Al3B5N8 in Pmm2, no. 25 (pressurized to 2 GPa) was studied in HSE06@PBE, where its theoretical bandgap equals 4.03 eV.

MgAg6Cl8 in Fm-3m, no. 225 (-0.8% (110) biaxial strain) was studied in PBE0@PBE, where its theoretical bandgap equals 3.37 eV.

Within DFT-r2SCAN, HfTi3O8 in P-4m2 is found to have a theoretical bandgap of 2.74 eV.

Sn2OS in P-4m2, no. 115 was studied in DFT (LDA), where its theoretical bandgap equals 0.00 eV.

Within GLLB-SC, dimagnesium silicate (Mg2SiO4) in I4/mmm, no. 139 is found to have a theoretical bandgap of 6.97 eV. In the lab, Mg2SiO4 (forsterite, Pnma) shows a band gap of 8.4 eV (single crystal).

NaCl-type sodium hydride (+2.4% strain along the [001] axis, no transverse cell relaxation) was studied in HSE06@PBE, where its theoretical bandgap equals 4.78 eV.

Within PBE0, HfSi2N4 in Imma is found to have a theoretical bandgap of 2.55 eV.

Within DFT (LDA), Mn3Co4 in R-3m, no. 166 ((0001) in-plane biaxial strain of -3%, no out-of-plane cell relaxation) is found to have a theoretical bandgap of 0.00 eV.

TaMoP2Cl2 in P-6m2 (at 2 GPa) was studied in vdW-DF, where its theoretical bandgap equals 0.00 eV.

CaSnCl4 in P4/nmm, no. 129 (in the CaGeCl4 lattice) was studied in rev-vdW-DF2, where its theoretical bandgap equals 2.52 eV.

Within r2SCAN0, indium mononitride (InN) is found to have a theoretical bandgap of 1.62 eV. Measurements on it find a band gap of 0.69 eV (wurtzite, 0 K).

Ga2Al2AsP3 in Fmm2, no. 42 (+2% strain along the [010] axis, no transverse cell relaxation) was studied in rSCAN, where its theoretical bandgap equals 1.62 eV.

SrHfO2F2 in R3m, no. 160 was studied in DFT-PBE, where its theoretical bandgap equals 4.69 eV.

Within DFT-PBE, TiPdSi2 in Pmn21 (+1% uniaxial strain along [001]) is found to have a theoretical bandgap of 0.00 eV.

Within DFT-PBEsol, LaSm in R-3m, no. 166 is found to have a theoretical bandgap of 0.00 eV.

Within PBE+D3(BJ), bismuth(III) oxybromide (BiOBr) in P4/nmm, no. 129 (in the BiOCl lattice) is found to have a theoretical bandgap of 2.22 eV. As measured, unstrained BiOBr (P4/nmm) has a band gap of 2.65 eV (powder, diffuse-reflectance absorption edge).